DFT results

- YGaPb intermetallic (space group P-62m), (10-10) surface plane, 19.9 Å film: PBEsol density of states within about 0.2 eV of the Fermi level 0.584 states/eV per atom
- body-centered cubic gold: PBE volume 18 Å³ per atom [experimental value: Au (Fm-3m): volume 16.88 Å³/atom (293 K, diffraction)]
- B20 PtAl (space group P2_13), (001) surface plane, 4.9 Å film: PBE mean distance to the nearest neighbour 2.522 Å, distance between the film's outermost nuclei 3.118 Å, shortest distance between two atoms 2.500 Å
- FeB-type TiSi (space group Pnma), (100) surface, 6.5 Å film: PBE surface energy 2.3 J/m²
- manganese zinc sulfide (Mn2ZnS3) (space group Immm): PBEsol (remark: not the ground state) lattice constant a 3.500 Å, lattice constant b 4.976 Å, lattice constant c 10.67 Å, density 4.849 g/cm³, mean distance to the nearest neighbour 2.486 Å, shortest distance between two atoms 2.485 Å
- Ti2TaVGe4Si4 (space group C222): PBE volume 15 Å³ per atom
- Ag2Co2AlGaO6 (space group Pmm2): PBE (remark: not the ground state; doubtful: the cell and its end members may not have kept one structure) energy of mixing from AgCoGaO3 and AgCoAlO3 in the Pmn21 structure 4.034 meV/atom
- SnSb2Te4 (space group R-3m), nanosheet, 2 layers: LDA ionization potential 4.9 eV
- chalcopyrite copper gallium disulfide: PET-OMat-S (machine-learned potential) formation energy -0.6 eV per atom
- magnesium cadmium tin oxide (MgCdSn2O6) (space group Cm), neutral vacant tin site (Va_{Sn}) (site 2 of 2), 30-atom cell, from the pure elements: SevenNet-l3i5 (machine-learned potential) formation energy 10.1 eV
- MnP-type nickel monosilicide (space group Pnma), (001) surface plane, 5.5 Å film: PBE (remark: doubtful: it includes the strain energy of another functional's geometry) surface energy 1.9 J/m²
- FeB-type hafnium monosilicide (space group Pnma), (001) surface plane, 7.9 Å film: PBE mean distance to the nearest neighbour 2.560 Å, distance between the film's outermost nuclei 6.841 Å, shortest distance between two atoms 2.430 Å
- zirconium tin sulfide (ZrSnS4) (space group P2/m), nanosheet, 3 layers: r²SCANh calculated smallest direct gap 1.779 eV
- Sn3SiC4 (space group P-43m), neutral vacant carbon site (Va_{C}), 32-atom cell, from the pure elements: PBEsol formation energy 1.5 eV
- 6R-tantalum(IV) sulfide (space group R3m), nanosheet, 1 layer: optB88-vdW density of states within about 0.2 eV of the Fermi level 0.492 states/eV per atom
- rock-salt titanium mononitride (space group Fm-3m), (001) surface plane, 4.2 Å film: LDA work function 3.0 eV [experimental value: TiN (Fm-3m): work function 3.74 eV]
- α-cristobalite SiO2 (space group P41212), neutral He interstitial, 24-atom cell: r2SCAN largest shift of a host atom 0.063 Å
- SnGe4STe4 (space group Cm), neutral vacant germanium site (Va_{Ge}) (site 3 of 4), 30-atom cell, from the pure elements: rev-vdW-DF2 (remark: doubtful: it includes the strain energy of another functional's geometry) formation energy 1.2 eV
- iron nickel silicide (FeNiSi2) (space group Pmn2_1), (010) surface plane, 5.3 Å film: PBEsol (remark: doubtful) calculated band gap 0.0 eV
- Li2TaNbO6 (space group R3): WC calculated widest gap near the Fermi level 3.404 eV, calculated gap between filled and empty levels 3.404 eV
- cadmium zinc telluride (Cd2Zn3Te5) (space group I-4m2), iodine atom occupying a tellurium lattice site (I_{Te}) (site 2 of 3), 20% I: PBEsol (remark: doubtful) net spin moment of the cell 0.337 μB, largest spin moment on one atom 0.076 μB
- TiW7 intermetallic (space group P2/m): PBE density of states within about 0.4 eV of the Fermi level 0.501 states/eV per atom
- 1T-hafnium disulphide (space group P-3m1), nanosheet, 1 layer: GLLB-SC hole mass (harmonic mean over directions) 0.299 m_e
- MgZn3Sn2Ge2N8 (space group P1): PET-OMat-S (machine-learned potential) shear modulus (Hill average) 74.30 GPa, Young's modulus (Hill average) 188.7 GPa, highest zone-centre vibration of the computed cell 687.3 cm⁻¹, energy of mixing from Zn2SnGeN4 and Mg2SnGeN4 in the Pc structure 3.170 meV/atom, Poisson's ratio (Hill average) 0.270, longitudinal speed of sound in a polycrystal 6.409 km/s